Calculated properties

We ran DFT-PBEsol on Li7 O6 Ta1 (R3) (+1.5% uniaxial strain along [1-100]) and found that its unit cell dimension c is 14.50 Å, its D<sub>calc</sub> is 4.176 g cm⁻³, its mean nearest-neighbor separation is 1.925 Å, its shortest Ta nearest-neighbour distance is 1.983 Å, its d<sub>max</sub> from Ta to its first coordination shell is 2.036 Å and its average transverse strain is -0.412 %.
When CrSBr (Pmmn) (-1.6% uniaxial strain along [001]) is calculated with rSCAN, the net magnetization is 1.00 μ_B/atom. In experiments on unstrained CrSBr (orthorhombic layered van der Waals, Pmmn), the saturation moment per atom is 0.9167 μB (single crystal, in a saturating field, magnetization).
When NaCl-type ZrAs (+1.5% biaxial strain in the (001) plane, other dimensions held) is calculated with DFT-PBE (remark: doubtful), the strain energy is 7.854 meV/atom.
When an atomically thin sheet of Re1 S3 Se3 W2 is calculated with DFT-PBE, the maximum site-projected spin moment is 0.484 Bohr magnetons.
When Nb1 S4 W1 (Cmmm) is calculated with DFT-r2SCAN, the density of states within about 0.2 eV of the Fermi energy is 0.590 states/eV per atom.
When an atomically thin sheet of Ba3 Cl5 I1 is calculated with RPBE (remark: doubtful), the CBM depth below vacuum is 1.41 eV.
When Co3 Ge1 Si2 W3 (P-62m) is calculated with SevenNet-0 (machine-learned potential), the VRH shear modulus G is 47.06 GPa, the Young's modulus E in the Hill approximation is 132.3 GPa, the C11 is 299.2 GPa, the C12 is 209.8 GPa, the C13 is 204.7 GPa and the C33 is 275.1 GPa.
When SnPt2Se6 (P-3m1) is calculated with optB88-vdW, the density of states within about 0.2 eV of the Fermi energy is 0.162 states/eV per atom.
When ordered Hf<sub>0.75</sub>Zr<sub>0.25</sub>O<sub>2</sub> (C2/m) is calculated with LAK, the harmonic mean of the directional hole effective masses is 1.998 m_e.
When C6 Ta5 V1 (P-3m1) (+1.5% uniaxial strain along [11-20]) is calculated with DFT-PBE, the volume is 11.0 Å³/atom.
We ran LAK on zinc-blende ZnSe (F-43m) and found that its volume is 23.8 Å³/atom. As measured, it has a volume of 22.55 Å³/atom (diffraction).
We ran DFT-r2SCAN on As2Os2O7 (Fd-3m) (remark: doubtful: the gap is so narrow that the bands may be crossed or inverted) and found that its calculated minimum direct energy gap is 0.170 eV.